[MACE-MPA-0 (a learned potential that was trained on PBE), at its own relaxed structure and not DFT's] pyrite-type manganese disulfide: average volume per atom = 18.2 Å³/atom [experiment: volume = 18.76 Å³/atom (diffraction)]
[rev-vdW-DF2] gold monoselenide (C2/m): average volume per atom = 23.4 Å³/atom [experiment: volume = 23.02 Å³/atom (diffraction)]
[SCAN] orthorhombic rhodium germanide: enthalpy of formation = -0.66 eV atom⁻¹ [experiment: formation enthalpy = -113.8 kJ/mol, or -0.5897 eV/atom (direct synthesis calorimetry)]
[revTPSS] Bi₄GeTe₇ (P-3m1): enthalpy of formation = -0.22 eV atom⁻¹ [experiment: formation enthalpy = -231.7 kJ/mol, or -0.2001 eV/atom (298 K, EMF)]
[HSEsol] rock-salt europium telluride (remark: of the electrons alone, at long wavelengths): refractive index = 2.60, birefringence magnitude = 0.000 [experiment: refractive index = 2.71 (at 4f-5d absorption edge)]
[HSE06] Tl₄PbTe₃ (I4/mcm), r2SCAN+rVV10 optimized structure: theoretical E_gap = 0.38 eV [experiment: band gap = 0.19 eV (tetragonal, single crystal, ellipsometry / UV-vis diffuse reflectance)]
[revPBE+D3] WAl₄ (Cm): net magnetization = 0.00 Bohr magnetons per atom
[B3LYP] yttrium barium copper oxide (Pmmm): μ_spin(Cu) = 0.61 Bohr magnetons
[PBE0] rock-salt samarium monosulfide, 4f electrons not frozen in the core: isotropic modulus of rigidity = 35.8 GPa, polycrystalline elastic modulus E = 86.7 GPa, aggregate Poisson's ratio = 0.211, elastic modulus C11 = 122 GPa, elastic modulus C12 = 13.9 GPa, elastic modulus C13 = 13.9 GPa [experiment: shear modulus = 36.5 GPa (NaCl type, polycrystal), Young's modulus = 88.18 GPa (NaCl type, polycrystal), Poisson's ratio = 0.208 (NaCl type, polycrystal), C11 = 127 GPa (cubic), C12 = 11 GPa (cubic)]
[HSE06+D3] thulium orthoferrite (Pnma): static dielectric constant = 23.8
[RPBE] half-Heusler LaPdBi: average volume per atom = 28.9 Å³/atom
[r2SCAN+U with independent particles and HSE06's gap] rock-salt cobalt(II) oxide, at the r2SCAN+U geometry: high-frequency dielectric constant = 4.63 [experiment: electronic permittivity = 5 (rocksalt, paramagnetic, single crystal, 300 K, infrared reflectivity fit up to 2000 cm-1)]